Calculations on monoclinic ordered MoS$_{1.5}$Se$_{0.5}$ [P2$_1$/m, no. 11] (+1.2% (001) biaxial strain) with rev-vdW-DF2 yield a calculated lowest direct bandgap of 1.344 eV.
Calculations on triclinic InGa$_3$Al$_2$P$_2$As$_4$ [P1, no. 1] with PBE yield a calculated lowest direct bandgap of 1.031 eV.
Calculations on orthorhombic AlB$_3$N$_4$ [Pmm2, no. 25] with HSE06@PBE yield a calculated lowest direct bandgap of 4.662 eV.
With B3LYP, we obtain for rhombohedral SnGeSTe [R3m, no. 160] a calculated lowest direct bandgap of 0.939 eV.
With PBEsol, we obtain for cubic ordered Ge$_{2.5}$Si$_{0.5}$N$_4$ [F$\bar{4}$3m, no. 216] (+3% biaxial (111) strain at constant perpendicular cell length) a calculated lowest direct bandgap of 1.339 eV.
With PBE, we obtain for monoclinic SrPbZrTiO$_6$ [Pm, no. 6] a calculated lowest direct bandgap of 2.873 eV.
With rev-vdW-DF2, we obtain for cubic tin(IV) bromide [P$\bar{4}$3m, no. 215] a calculated lowest direct bandgap of 1.592 eV.
Calculations on orthorhombic HfSi$_2$N$_4$ [Imma, no. 74] (using the GeSi$_2$N$_4$ cell parameters) with PBE0@PBE yield a calculated lowest direct bandgap of 2.483 eV.
With SCAN, we obtain for monoclinic TaNO [C2/m, no. 12] a calculated lowest direct bandgap of 2.788 eV. As measured, it has a smallest direct gap of 2.59 eV (powder, optical).
Calculations on trigonal HgZnSTe [P3m1, no. 156] with PBE0 yield a calculated lowest direct bandgap of 1.229 eV.
Calculations on Zn2SSe [R3m] (+0.8% uniaxial strain along [0001]) with GLLB-SC yield a calculated lowest direct bandgap of 2.634 eV.
With PBE, we obtain for tetragonal Ba$_2$ZrSnO$_6$ [P4/mmm, no. 123] a calculated lowest direct bandgap of 2.269 eV. When BaZr0.5Sn0.5O3 (alloy, Pm-3m) is measured, the band gap is 4.2 eV (UV-vis diffuse reflectance at room temperature).